Benchmark for hexagonal LiCdBO3

Density: calculated: r²SCAN+rVV10 4.62 g/cm³; r²SCANh 4.59 g/cm³; r2SCAN meta-GGA 4.56 g/cm³; HSE06 hybrid DFT 4.53 g/cm³; GGA-PBE 4.39 g/cm³ | expt.: 4.5 g/cm³ (hexagonal, single crystal)
Volume: calculated: GGA-PBE 11.24 Å³/atom; r²SCANh 10.75 Å³/atom; r²SCAN+rVV10 10.68 Å³/atom; HSE06 hybrid DFT 10.89 Å³/atom; r2SCAN meta-GGA 10.82 Å³/atom | expt.: 10.83 Å³/atom (diffraction); 10.88 Å³/atom (diffraction)
Lattice constant c: calculated: r2SCAN meta-GGA 3.254 Å | expt.: 3.259 Å (diffraction)
Lattice constant a: calculated: r2SCAN meta-GGA 8.312 Å | expt.: 8.309 Å (diffraction); 8.324 Å (hexagonal, single crystal, X-ray diffraction)